First-principles data

crystal  symmetry  case  experimental value  method  remark  net magnetic moment [μB per atom]
FeWSn2  P21  +0.8% biaxial strain in the (010) plane  -  PBE  -  0.5
VSe₂ (vanadium diselenide)  -  2D sheet, uniaxial strain εxx = -1%, x ∥ shortest lattice vector  -  PBEsol  not the ground state; doubtful  0.1
Ba₂FeNbO₆ (barium iron niobate)  P4/mmm  -  -  HSEsol  not the ground state  0.5
Cr₄Co₃AgO₁₂  Im3̄  -  -  PBE+U  -  0.2
CsCuVF₆  C2/c  -  -  PBE+U  -  0.0
perovskite-type GdRh₃B  -  +3% shear, axes [110] and [001]  unstrained GdRh3B (cubic perovskite, Pm-3m): saturation moment per atom = 1.384 μB (powder, in a saturating field, SQUID magnetometry)  LDA  -  1.4
CaMn₃Si₄O₁₂  Im3̄  -  -  PBE+U  -  0.2
Fe₃AlSi  Pm3̄m  -  -  r²SCAN  -  1.2
KBa₄Fe₁₀As₁₀  I4/m  -  -  PBE  -  0.0
Sn₂FeNbO₆  P4/mmm  external pressure of 6 GPa  -  PBE  -  0.2
AgCuMn2As2  Pm  +1.5% uniaxial strain along [100]  -  PBE  -  0.0
Na₅NiF₈  C2/m  -  -  r²SCAN  -  0.2
Fe₃In₂  R3̄m  -  -  PW91  -  1.3
MgFe₂O₄ (magnesium ferrite)  I4₁/amd  biaxially strained by +2.4% in the (100) plane  unstrained MgFe2O4 (spinel, Fd-3m): saturation moment per atom = 0.157 μB (extrapolated to 0 K)  r²SCAN  -  0.0
NiAs-type iron(II) selenide  -  -  -  PBE+D2  -  1.1
BeCo₃O₄  I4̄2m  -  -  PBEsol  not the ground state; doubtful  0.9